Simulation summary

Within LDA, monoclinic chromium manganese vanadium oxide (CrMnV2O8) (C2/m, No. 12) (ε_biax = +0.5% in the (001) plane) is found to have a density of states within about 0.4 eV of the Fermi level of 0.353 states/eV per atom, a spin polarisation near the Fermi level of 33.80 %, a largest spin moment on one atom of 3.331 μB, an energy relative to the unstrained cell of 0.382 meV/atom and a mean in-plane stress, positive in tension of 1.237 GPa.
hcp iron (P63/mmc, No. 194) was studied in TPSS (remark: doubtful), where its density of states within about 0.2 eV of the Fermi level equals 1.241 states/eV per atom and its mean Fermi velocity equals 3.652 10⁵ m/s.
Within r2SCAN, rhombohedral Au-Ag-Cu-In compound AuAg2CuIn (R3m, No. 160) (external pressure of 4 GPa) is found to have a volume of 16.9 Å³/atom.
cubic osmium germanide (OsGe) (P213, No. 198) (using the OsSi cell parameters) was studied in PET-MAD-S 1.6 (machine-learned potential), where its lowest optical phonon at the zone centre (negative if imaginary) equals 91.78 cm⁻¹.
Within PBE+D3(BJ), hexagonal zirconium rhenium sulfide (ZrReS4) (P-6m2, No. 187) (ε_biax = -1% in the (0001) plane) is found to have a strain normal to the (0001) plane of 0.176 %.
Within MACE-MPA-0 (machine-learned potential), cubic aluminum telluride (Al3Te4) (Fd-3m, No. 227) is found to have a shear modulus (Hill average) of 21.19 GPa, a Young's modulus (Hill average) of 55.78 GPa, an elastic constant C11 of 66.06 GPa, an elastic constant C12 of 42.99 GPa, an elastic constant C44 of 31.80 GPa and a Poisson's ratio (Hill average) of 0.317.
Within PBE+U, tetragonal lead iron tantalate (P4/mmm, No. 123) (strained +5.4% in shear between [110] and [001]) (remark: not the ground state) is found to have a largest spin moment on one atom of 4.178 μB. Experiment gives unstrained Pb2FeTaO6 (alloy, R3m) an ordered moment of 3.08 μB (for Fe, 10 K, neutron powder diffraction).
cubic Y-Zr-Pt compound YZrPt4 (F-43m, No. 216) (external pressure of 10 GPa) was studied in PBEsol, where its lattice constant a equals 7.404 Å, its density equals 15.71 g/cm³, its mean distance to the nearest neighbour equals 2.767 Å, its shortest distance from Zr to its first shell of neighbours equals 3.069 Å, its longest distance from Zr to its first shell of neighbours equals 3.206 Å and its change in volume equals -4.316 %.